GdXeBr3 (I4132) / r²SCAN+rVV10 / mean atomic volume 39.5 Å³/atom
Cs$_{2}$PuO$_{2}$Cl$_{4}$ (C2/m) / r²SCAN+rVV10 / mean atomic volume 28.2 Å³/atom; vs lab value: volume = 29.50 Å³/atom (141 K, diffraction)
TlCrCl$_{3}$ (C2/c) / r²SCAN+U+rVV10 / mean atomic volume 25.1 Å³/atom
Rb$_{2}$PtAs$_{2}$ (Cmcm) / GGA-PBE / mean atomic volume 32.1 Å³/atom
Cs$_{4}$Al$_{3}$F$_{13}$ (P4/mmm) / r²SCAN / mean atomic volume 15.9 Å³/atom
LiYbSi$_{2}$O$_{6}$ (C2/c) / r²SCAN / mean atomic volume 11.8 Å³/atom
Na$_{2}$RuNbO$_{6}$ (R$\bar{3}$) / r²SCAN+rVV10 / mean atomic volume 12.3 Å³/atom
CoIr$_{2}$Se$_{4}$ (Fd$\bar{3}$m) / r²SCAN+rVV10 / mean atomic volume 19.7 Å³/atom
Li$_{4}$IrO$_{5}$ (I4/m) / GGA-PBE / mean atomic volume 9.5 Å³/atom
TlAgSe (P4/nmm) / r²SCANh / mean atomic volume 25.9 Å³/atom; vs lab value: TlAgSe (Pnma): volume = 25.11 Å³/atom (diffraction)
Hg3(AsO4)I (P21) / HSE06+D3 / mean atomic volume 17.3 Å³/atom
BaAg$_{2}$TiSe$_{4}$ (I222) / r²SCAN / mean atomic volume 27.2 Å³/atom